{"compound": "NbWCr2", "space_group": "Fm-3m", "system": "at the lattice parameters of VWCr2", "method": "DFT (r2SCAN)", "mean nearest-neighbour distance [Å]": 2.561, "average Nb-site bond length (8 nearest neighbors) [Å]": 2.561}
{"compound": "NaSrZnAs", "space_group": "Imm2", "method": "DFT (PBEsol)", "volume [Å³/atom]": 24.3}
{"compound": "Ti6P", "space_group": "P-31m", "method": "DFT (PBEsol)", "volume [Å³/atom]": 17.1}
{"compound": "Rb2P5N", "space_group": "Fmmm", "method": "DFT (r2SCAN)", "formation enthalpy [eV/atom]": -0.02}
{"compound": "BaMn2As2O", "space_group": "P4/mmm", "method": "DFT (PBEsol)", "a-axis lattice constant [Å]": 4.039, "ρ [g/cm^3]": 6.465, "mean nearest-neighbour distance [Å]": 2.409}
{"compound": "Li2GeMoN4", "space_group": "I-4", "system": "+2% biaxial strain in the (001) plane", "method": "PET-OMAD-S (machine-learned potential)", "lowest q = 0 optical phonon frequency ν_opt (minus sign if imaginary) [cm^-1]": 241.5}
{"compound": "beta-MgAgSb", "method": "DFT (r2SCAN)", "lowest q = 0 optical phonon frequency ν_opt (minus sign if imaginary) [cm^-1]": 40.30}
{"compound": "Ti3Rh", "space_group": "Pm-3m", "method": "hybrid DFT (HSE06)", "volume [Å³/atom]": 15.8}
{"compound": "CoIn2", "space_group": "I4/mcm", "method": "DFT (PBEsol)", "remark": "without LO-TO splitting", "ω_max(Γ) [cm^-1]": 239}
{"compound": "CoB", "space_group": "I41/amd", "method": "DFT (r2SCAN)", "volume [Å³/atom]": 7.6, "lab value": "CoB (Pnma): volume 7.86 Å³/atom (diffraction)"}
{"compound": "CsTiO6Br", "space_group": "P312", "system": "at the lattice parameters of CsTiO6I", "method": "GW (G0W0@PBE)", "calculated electronic band gap [eV]": 2.61}
{"compound": "FrCs2TaO4", "space_group": "I-42m", "method": "DFT (r2SCAN)", "formation enthalpy [eV/atom]": -2.38}